DFT results

Measurements on BrCuTe2 (P21/c) find an optical gap of 1.2 eV (single crystal, 298 K, spectral reflectance). Within HSE06 hybrid DFT, BrCuTe₂ (space group P2₁/c, #14) is found to have a calculated least direct gap of 1.58 eV, a calculated band gap with spin-orbit coupling of 1.26 eV and a calculated least direct gap with spin-orbit coupling of 1.53 eV. Within HSE06 hybrid DFT, As₄Ba₂Ga₂Mg (space group C2/m, #12) is found to have a calculated least direct gap of 0.79 eV and a calculated band gap with spin-orbit coupling of 0.46 eV. Within HSE06 hybrid DFT, O₈Pu₂Sr (space group C2/m, #12) is found to have a calculated least direct gap of 2.73 eV. Within HSE06 hybrid DFT, F₈HgLi₂Pb (space group C2/m, #12) is found to have a calculated least direct gap of 4.20 eV, a calculated band gap with spin-orbit coupling of 3.54 eV and a calculated least direct gap with spin-orbit coupling of 4.07 eV. Within HSE06 hybrid DFT, Rb2Ca3Br8 (space group C2/m) is found to have a calculated least direct gap of 5.87 eV and a calculated band gap with spin-orbit coupling of 5.72 eV. O₆Sr₂TaV (space group I4/m, #87) was studied in r²SCAN+U, where its calculated least direct gap equals 0.84 eV and its calculated band gap with spin-orbit coupling equals 0.77 eV. Within r²SCAN+U, Br₆GaRbU (space group P3̄1c, #163) is found to have a calculated least direct gap of 1.51 eV and a calculated band gap with spin-orbit coupling of 1.27 eV. Experiment gives BaO11Ta2V2 (R-3m) a band gap of 2.36 eV (powder, UV-vis diffuse reflectance). Within GW (G₀W₀@r²SCAN), BaO₁₁Ta₂V₂ (space group R3̄m, #166) is found to have a calculated least direct gap of 4.66 eV, a quasiparticle weight at valence top of 0.74, a quasiparticle weight at conduction bottom of 0.77, a calculated band gap with spin-orbit coupling of 4.56 eV and a calculated least direct gap with spin-orbit coupling of 4.56 eV. Cl₆SrTc (space group R3̄, #148) was studied in HSE06 hybrid DFT, where its calculated least direct gap equals 3.13 eV. Within HSE06 hybrid DFT, BaCaISb (space group R3̄m, #166) is found to have a calculated least direct gap of 2.53 eV, a calculated band gap with spin-orbit coupling of 2.27 eV and a calculated least direct gap with spin-orbit coupling of 2.39 eV. NiS₃TlU (space group Cmcm, #63) was studied in HSE06 hybrid DFT, where its calculated least direct gap equals 1.87 eV. Within HSE06 hybrid DFT, LiYbNb2O6F (space group I-4m2) is found to have a calculated least direct gap of 0.22 eV. GaK₂NaP₂ (space group Ibam, #72) was studied in HSE06 hybrid DFT, where its calculated least direct gap equals 2.26 eV and its calculated band gap with spin-orbit coupling equals 2.26 eV. Within r²SCAN+rVV10, As₃KSn₃ (space group Pnma, #62) is found to have a calculated least direct gap of 0.89 eV and a calculated band gap with spin-orbit coupling of 0.64 eV. Within HSE06 hybrid DFT, In₂O₄W (space group P3̄m1, #164) is found to have a calculated least direct gap of 3.24 eV and a calculated band gap with spin-orbit coupling of 2.72 eV. Ca₅MnP₄ (space group Cm, #8) was studied in HSE06 hybrid DFT, where its calculated least direct gap equals 2.08 eV. Within HSE06 hybrid DFT, HgMgS₂ (space group R3m, #160) is found to have a calculated least direct gap of 1.69 eV, a calculated band gap with spin-orbit coupling of 1.68 eV and a calculated least direct gap with spin-orbit coupling of 1.68 eV. F₅Mn₆O₇ (space group P1, #1) was studied in HSE06 hybrid DFT, where its calculated least direct gap equals 2.17 eV. Rb₃CmV₂O₈ (space group P3̄m1, #164) was studied in r2SCAN meta-GGA, where its calculated least direct gap equals 3.18 eV. Within HSE06 hybrid DFT, AsS₄SrTl (space group P2₁/m, #11) is found to have a calculated least direct gap of 2.75 eV, a calculated band gap with spin-orbit coupling of 2.49 eV and a calculated least direct gap with spin-orbit coupling of 2.71 eV. Within HSE06 hybrid DFT, O₄Pa₂Se (space group R3̄m, #166) is found to have a calculated least direct gap of 1.93 eV, a calculated band gap with spin-orbit coupling of 1.35 eV and a calculated least direct gap with spin-orbit coupling of 1.48 eV. Within HSE06 hybrid DFT, C₈H₁₄I₂N₂ (space group Cmce, #64) is found to have a calculated least direct gap of 1.73 eV, a calculated band gap with spin-orbit coupling of 1.60 eV and a calculated least direct gap with spin-orbit coupling of 1.60 eV. Within HSE06 hybrid DFT, AsCs₂Sb (space group Imm2, #44) is found to have a calculated least direct gap of 0.72 eV, a calculated band gap with spin-orbit coupling of 0.46 eV and a calculated least direct gap with spin-orbit coupling of 0.71 eV. Within HSE06 hybrid DFT, GeNb2O6 (space group R3m) is found to have a calculated least direct gap of 2.99 eV and a calculated band gap with spin-orbit coupling of 2.97 eV. Within r2SCAN meta-GGA, Ra2YbRuO6 (space group Fm-3m) is found to have a calculated least direct gap of 0.46 eV. Within r2SCAN meta-GGA, GdLi₄O₆Sb (space group C2, #5) is found to have a calculated least direct gap of 3.96 eV and a calculated band gap with spin-orbit coupling of 3.71 eV. NaO₆Pb₂Sc (space group R3, #146) was studied in HSE06 hybrid DFT, where its calculated least direct gap equals 2.04 eV, its calculated band gap with spin-orbit coupling equals 2.00 eV and its calculated least direct gap with spin-orbit coupling equals 2.04 eV. Within HSE06 hybrid DFT, Li2AgScI6 (space group R3) is found to have a calculated least direct gap of 3.11 eV, a calculated band gap with spin-orbit coupling of 2.94 eV and a calculated least direct gap with spin-orbit coupling of 3.03 eV. C₅HN₇ (space group P2₁/c, #14) was studied in r²SCAN+rVV10, where its calculated least direct gap equals 2.93 eV. Br₅NaNp (space group C2/c, #15) was studied in HSE06 hybrid DFT, where its calculated least direct gap equals 2.83 eV. C₃₀H₂₄Mo₄N₆Ni₂O₁₄ (space group P1̄, #2) was studied in HSE06 hybrid DFT, where its calculated least direct gap equals 3.42 eV. C9H20N4 (space group Cmc21) was studied in HSE06 hybrid DFT, where its calculated least direct gap equals 6.06 eV and its calculated band gap with spin-orbit coupling equals 6.06 eV.